Calculated properties

| Formula | Symmetry | System | experiment | Functional | Remark | Maximum zone-center phonon frequency (no LO-TO splitting) [1/cm] |
|---|---|---|---|---|---|---|
| Ta₂MoOs | Fm3̄m, No. 225 | (001) in-plane biaxial strain of +3%, no out-of-plane cell relaxation | - | SevenNet-l3i5 (machine-learned potential) | without LO-TO splitting | 117 |
| SnPtS₄ | P2/m, No. 10 | biaxially strained by -2.25% in the (001) plane | - | DFT (LDA) | without LO-TO splitting | 348 |
| ordered In₀.₅Ga₀.₅S₀.₅Se₀.₅ | P6̄m2, No. 187 | -1% axial strain in the [0001] direction | - | SevenNet-0+D3(BJ) (machine-learned potential) | without LO-TO splitting | 278 |
| nitratine (NaNO₃) | R3̄c, No. 167 | biaxially strained by -0.75% in the (0001) plane | NaNO3 (R-3c): highest zone-centre phonon 1384 cm⁻¹ (powder, film, micro-Raman) | DFT-PBEsol | without LO-TO splitting | 1413 |
| beta-MoSi₂ | P6₂22, No. 180 | - | MoSi2 (I4/mmm): highest zone-centre phonon 440 cm⁻¹ (Raman scattering) | DFT-PBE | without LO-TO splitting | 405 |
| PbGeC₂ | P4̄m2, No. 115 | - | - | optB88-vdW | without LO-TO splitting | 606 |
| ordered Mg₀.₅Zn₀.₅F₂ | Cmmm, No. 65 | under +3% shear between [010] and [001] | - | DFT-PBE | without LO-TO splitting | 492 |
| hexagonal La₂O₃ | P3̄m1, No. 164 | biaxially strained by -0.8% in the (0001) plane | unstrained La2O3 (P-3m1): highest zone-centre phonon 408 cm⁻¹ (single crystal, Raman spectroscopy) | PET-OMat-S+D3(BJ) (machine-learned potential) | without LO-TO splitting | 441 |
| ScAlN2 | R-3m | - | - | DFT-PBEsol | without LO-TO splitting | 681 |
| 2H-WS₂ | P6₃/mmc, No. 194 | biaxially strained by +3% in the (0001) plane | unstrained WS2 (P63/mmc): highest zone-centre phonon 438.3 cm⁻¹ (powder, 300 K, infrared reflectance) | r2SCAN+rVV10 | without LO-TO splitting | 426 |
| Al2O3 | R3m | - | Al2O3 (corundum, R-3c): highest zone-centre phonon 751 cm⁻¹ (ceramic, Raman backscattering) | DFT-PBEsol | without LO-TO splitting | 838 |
| gamma-Si3N4 | Fd-3m | - | Si3N4 (P63/m): highest zone-centre phonon 1047 cm⁻¹ (Raman) | DFT-PBE | without LO-TO splitting | 937 |
| ordered Cd₀.₂₅Zn₀.₇₅S₀.₈₇₅Se₀.₁₂₅ | Cm, No. 8 | - | - | Stillinger-Weber (force field) | without LO-TO splitting | 455 |
| LiAuF6 | R-3 | -1.6% biaxial strain in the (0001) plane | - | DFT (r2SCAN) | without LO-TO splitting | 631 |
| NiGa₂Se₄ | I4̄2m, No. 121 | - | - | PET-OMat-S (machine-learned potential) | without LO-TO splitting | 247 |
| ordered Mg₀.₅Zn₀.₅Se | R3m, No. 160 | - | - | MACE-MPA-0 (machine-learned potential) | without LO-TO splitting | 277 |
| ordered RbIn₀.₅Al₀.₅Se₂ | I4̄2m, No. 121 | - | - | PET-OMat-S (machine-learned potential) | without LO-TO splitting | 339 |
| Li₂RuAl | F4̄3m, No. 216 | - | - | DFT-PBE | without LO-TO splitting | 442 |
| Sn3Si7 | Imm2 | - | - | SevenNet-0 (machine-learned potential) | without LO-TO splitting | 422 |
| Li2TiF6 | P42/mnm | - | - | DFT-PBEsol | without LO-TO splitting | 695 |
| ordered SbP₁.₅As₀.₅Ga | Pm, No. 6 | - | - | DFT-PBE | without LO-TO splitting | 352 |
| RhNiAl₂ | P4/mmm, No. 123 | biaxially strained by -3.6% in the (001) plane | - | DFT-PBEsol | without LO-TO splitting | 378 |
| ordered InP₀.₅As₀.₂₅Sb₀.₂₅ | R3m, No. 160 | - | - | GFN1-xTB (tight binding) | without LO-TO splitting | 331 |
| MoTe₂ | - | nanosheet, strained +1.2% along both in-plane axes | - | DFT-PBEsol | without LO-TO splitting | 294 |
| ordered GaTe₀.₇₅Se₀.₂₅ | P3m1, No. 156 | - | - | PET-OMat-S+D3(BJ) (machine-learned potential) | without LO-TO splitting | 281 |
| RuPdCo₂Ge₄ | Pm, No. 6 | - | - | PET-OMat-S (machine-learned potential) | without LO-TO splitting | 286 |
| AuCu3-type LuGa₃ | - | - | - | PET-OMAD-S (machine-learned potential) | without LO-TO splitting | 180 |
| Ca₂ZrSnO₆ | Amm2, No. 38 | - | - | MACE-MPA-0 (machine-learned potential) | without LO-TO splitting | 725 |
| zinc blende InP | F4̄3m, No. 216 | - | highest zone-centre phonon 308.2 cm⁻¹ (zincblende, 4.2 K, quoted from earlier work) | Vashishta (force field) | without LO-TO splitting | 320 |
| hexagonal close-packed Pt | - | - | - | PET-OMAD-S (machine-learned potential) | without LO-TO splitting | 180 |
| ZrSnS₄ | - | nanosheet, uniaxial strain ε_yy = -1%, y in-plane and ⊥ shortest lattice vector | - | DFT-PBE | without LO-TO splitting | 339 |
| TiAu2 | I4/mmm | +1.6% biaxial strain in the (001) plane, other dimensions held | - | MACE-MPA-0 (machine-learned potential) | without LO-TO splitting | 192 |